According to PBE, B2 NbRu in Pm$\bar{3}$m, no. 221 has an average DOS within approximately ±0.2 eV of the Fermi level of 1.588 states/eV per atom and a Fermi-surface average of v$_F$ of 3.087 10⁵ m/s. At the MS2 level, SbO$_2$ in I4$_1$/amd, no. 141 shows an average DOS within approximately ±0.2 eV of the Fermi level of 0.207 states/eV per atom. According to LDA, the niobium cobalt nickel silicide Nb$_2$CoNiSi$_2$ in R$\bar{3}$m, no. 166 (remark: doubtful) has an average DOS within approximately ±0.2 eV of the Fermi level of 0.517 states/eV per atom. According to WC, face-centered cubic Ru has an average DOS within approximately ±0.2 eV of the Fermi level of 1.056 states/eV per atom and a Fermi-surface average of v$_F$ of 6.915 10⁵ m/s. At the PBEsol level, the tantalum tungsten nitride Ta$_3$W$_3$N$_4$ in P4mm, no. 99 (+2.25% [001] uniaxial strain, lateral dimensions fixed) shows an average DOS within approximately ±0.2 eV of the Fermi level of 0.275 states/eV per atom, a ΔE vs. the undeformed cell of 8.877 meV/atom and a longitudinal stress in uniaxial tension (+) or compression (−) of 11.42 GPa. According to SCAN, Cr$_4$MoCAs$_4$ in P3m1, no. 156 has an average DOS within approximately ±0.2 eV of the Fermi level of 0.501 states/eV per atom. According to LDA, Pd$_2$GeSi in P2$_1$, no. 4 ((001)-plane biaxial strain: -2.4%) has an average DOS within approximately ±0.2 eV of the Fermi level of 0.295 states/eV per atom. According to r²SCAN, Cu3Au-type TiPt$_3$ (remark: doubtful: the k-mesh, or the interpolation on it, may be too coarse) has an average DOS within approximately ±0.2 eV of the Fermi level of 0.322 states/eV per atom. According to PBE, ZrNb2MoN4 in Cm (+3% biaxial strain in the (100) plane) has an average DOS within approximately ±0.2 eV of the Fermi level of 0.355 states/eV per atom, a ΔE vs. the undeformed cell of 28.12 meV/atom and an average in-plane stress (tensile positive) of 12.14 GPa. According to r²SCAN, the Mn-Co-Pd compound Mn$_2$CoPd in P4/mmm, no. 123 has an average DOS within approximately ±0.2 eV of the Fermi level of 0.399 states/eV per atom, a Fermi-surface average of v$_F$ of 4.969 10⁵ m/s and a largest on-site spin moment of 3.798 Bohr magnetons. At the PBE level, ScVAlAs in Pm (+3.38% shear strain between [100] and [010]) shows an average DOS within approximately ±0.2 eV of the Fermi level of 0.485 states/eV per atom. At the WC level, the lanthanum indium nitride LaInN$_2$ in P4/mmm, no. 123 shows an average DOS within approximately ±0.2 eV of the Fermi level of 0.339 states/eV per atom and a Fermi-surface average of v$_F$ of 3.117 10⁵ m/s. At the r²SCAN level, Pb$_2$GeSn in P3m1, no. 156 shows an average DOS within approximately ±0.2 eV of the Fermi level of 0.324 states/eV per atom. According to r²SCAN, C15 ZrZn$_2$ in Fd$\bar{3}$m, no. 227 has an average DOS within approximately ±0.2 eV of the Fermi level of 1.180 states/eV per atom. At the PBE level, SbSe3 in P4/mmm shows an average DOS within approximately ±0.2 eV of the Fermi level of 0.560 states/eV per atom. According to PBEsol, Ce3In in Pm-3m (+1.5% biaxial strain in the (110) plane, other dimensions held) has an average DOS within approximately ±0.2 eV of the Fermi level of 3.333 states/eV per atom, a Fermi-surface average of v$_F$ of 1.205 10⁵ m/s, a near-E$_F$ spin polarization of 38.57 %, a largest on-site spin moment of 0.684 Bohr magnetons, a ΔE vs. the undeformed cell of 3.236 meV/atom and an average in-plane stress (tensile positive) of 1.758 GPa. According to PBEsol, the Hf-Zr-Mo compound HfZrMo$_4$ in F$\bar{4}$3m, no. 216 has an average DOS within approximately ±0.2 eV of the Fermi level of 0.540 states/eV per atom. At the PBE level, B2 FeAl (ε_[001] = -1%, uniaxial) shows an average DOS within approximately ±0.2 eV of the Fermi level of 1.097 states/eV per atom, a Fermi-surface average of v$_F$ of 3.061 10⁵ m/s, a near-E$_F$ spin polarization of -77.91 %, a largest on-site spin moment of 0.815 Bohr magnetons, a ΔE vs. the undeformed cell of 0.610 meV/atom and a longitudinal stress in uniaxial tension (+) or compression (−) of -1.564 GPa. When unstrained FeAl (Pm-3m) is measured, the ordered moment is 0 μB (for Fe). At the r²SCAN level, CuAl2-type Zr$_2$Rh shows an average DOS within approximately ±0.2 eV of the Fermi level of 1.289 states/eV per atom. According to r²SCAN, the Ru-Pt compound Ru$_9$Pt in P$\bar{6}$m2, no. 187 has an average DOS within approximately ±0.2 eV of the Fermi level of 0.845 states/eV per atom. According to PBEsol, CrVBi2 in P-3m1 has an average DOS within approximately ±0.2 eV of the Fermi level of 0.918 states/eV per atom, a Fermi-surface average of v$_F$ of 2.444 10⁵ m/s, a near-E$_F$ spin polarization of 56.66 % and a largest on-site spin moment of 2.781 Bohr magnetons. According to PBE, the manganese vanadium nitride MnVN$_2$ in R$\bar{3}$m, no. 166 has an average DOS within approximately ±0.2 eV of the Fermi level of 0.703 states/eV per atom, a Fermi-surface average of v$_F$ of 3.527 10⁵ m/s, a near-E$_F$ spin polarization of 9.74 % and a largest on-site spin moment of 2.637 Bohr magnetons. At the optB86b-vdW level, δ′-NbN in P6$_3$/mmc, no. 194 shows an average DOS within approximately ±0.2 eV of the Fermi level of 0.198 states/eV per atom and a Fermi-surface average of v$_F$ of 4.540 10⁵ m/s. At the LDA level, the Au-Be compound AuBe in Pm$\bar{3}$m, no. 221 shows an average DOS within approximately ±0.2 eV of the Fermi level of 0.230 states/eV per atom, a Fermi-surface average of v$_F$ of 13.24 10⁵ m/s, a Hill shear modulus of 55.68 GPa, a polycrystalline Young's modulus (Hill) of 151.4 GPa and a total energy with respect to the P213 structure of 36.74 meV/atom. At the PBEsol level, TiNbSiGe in Pmmm, no. 47 (ε_[001] = +1%, uniaxial) shows an average DOS within approximately ±0.2 eV of the Fermi level of 0.560 states/eV per atom, a ΔE vs. the undeformed cell of 0.658 meV/atom and a longitudinal stress in uniaxial tension (+) or compression (−) of 1.466 GPa. At the PBE+D3(BJ) level, the sodium gallium selenide NaGaSe$_2$ in P$\bar{6}$m2, no. 187 shows an average DOS within approximately ±0.2 eV of the Fermi level of 0.539 states/eV per atom. At the r²SCAN level, the hafnium titanium nitride HfTiN$_2$ in Pmmn, no. 59 shows an average DOS within approximately ±0.2 eV of the Fermi level of 0.359 states/eV per atom. According to AM05, the Li-Ag compound LiAg$_2$ in Fd$\bar{3}$m, no. 227 has an average DOS within approximately ±0.2 eV of the Fermi level of 0.315 states/eV per atom. According to PBE+SOC, SiGe in P6$_3$/mmc, no. 194 has an average DOS within approximately ±0.2 eV of the Fermi level of 0.367 states/eV per atom, a Fermi-surface average of v$_F$ of 11.35 10⁵ m/s and a total energy with respect to the Imm2 structure of 320.8 meV/atom. At the LDA (VWN) level, the Zr-Mn compound ZrMn$_2$ in Fd$\bar{3}$m, no. 227 (using the ZrZn$_2$ cell parameters) shows an average DOS within approximately ±0.2 eV of the Fermi level of 1.293 states/eV per atom, a near-E$_F$ spin polarization of 51.16 % and a largest on-site spin moment of 1.221 Bohr magnetons. According to PBE, the Y-Hg compound YHg in Pm$\bar{3}$m, no. 221 has an average DOS within approximately ±0.2 eV of the Fermi level of 1.046 states/eV per atom and a Fermi-surface average of v$_F$ of 3.637 10⁵ m/s. According to PBE, the tantalum niobium carbide TaNb$_3$C$_3$ in R3m, no. 160 ((0001)-plane biaxial strain: +0.5%) has an average DOS within approximately ±0.2 eV of the Fermi level of 0.355 states/eV per atom, a ΔE vs. the undeformed cell of 1.032 meV/atom and an average in-plane stress (tensile positive) of 2.630 GPa.